DFT results

When LiNbOsSn (#216) is calculated with PBEsol, the lattice constant a is 6.292 Å, the density is 10.90 g/cm³ and the mean distance to the nearest neighbour is 2.725 Å.

We ran r²SCAN on TiNiAl6 (#12) (at 2.5 gigapascals) and found that its lattice constant a is 8.970 Å, its lattice constant b is 3.884 Å, its lattice constant c is 7.206 Å, its density is 3.851 g/cm³, its mean distance to the nearest neighbour is 2.603 Å and its shortest distance from Ti to its first shell of neighbours is 2.706 Å.

We ran r2SCAN+rVV10 on SnS3 (#11) (at 1.5 gigapascals) and found that its lattice constant a is 5.367 Å, its lattice constant b is 3.910 Å, its lattice constant c is 9.029 Å, its density is 3.915 g/cm³, its mean distance to the nearest neighbour is 2.245 Å and its mean distance from the Sn site to its 4 nearest neighbours is 2.697 Å.

We ran r²SCAN on Y6ScInN8 (P2/m) and found that its lattice constant a is 5.928 Å, its lattice constant b is 3.416 Å, its lattice constant c is 11.24 Å, its density is 5.964 g/cm³, its mean distance to the nearest neighbour is 2.391 Å and its β of the conventional cell is 99.86 °.

When CoPtNi3Al5 (#107) ((001) in-plane biaxial strain of +3%) is calculated with r²SCAN, the lattice constant a is 4.149 Å, the lattice constant c is 28.63 Å, the density is 7.616 g/cm³, the mean distance to the nearest neighbour is 2.496 Å, the shortest distance from Al to its first shell of neighbours is 2.472 Å and the longest distance from Al to its first shell of neighbours is 2.934 Å.

We ran r2SCAN+D3(BJ) on SnS2 (#166) and found that its lattice constant a is 3.658 Å, its lattice constant c is 53.49 Å, its density is 4.407 g/cm³ and its mean distance to the nearest neighbour is 2.569 Å. As measured, it has a = 3.647, c = 53.118 Å (18R). As measured, SnS2 (berndtite, P-3m1) has a density of 4.5 g/cm³ (synthetic).

We ran PBEsol on UIr2Si2 (#129) (remark: not the ground state) and found that its lattice constant a is 4.057 Å, its lattice constant c is 9.815 Å, its density is 13.95 g/cm³ and its mean distance to the nearest neighbour is 2.511 Å. In experiments on UIr2Si2 (P4/nmm), a = 4.083, c = 9.825 Å (single crystal, 295 K, single-crystal XRD).

We ran r²SCAN on Cu3IrIn8 (#221) (at 4.5 gigapascals) and found that its lattice constant a is 6.210 Å, its density is 9.024 g/cm³, its mean distance to the nearest neighbour is 2.686 Å, its shortest distance from Cu to its first shell of neighbours is 2.684 Å, its longest distance from Cu to its first shell of neighbours is 2.684 Å and its change in volume is -4.897 %.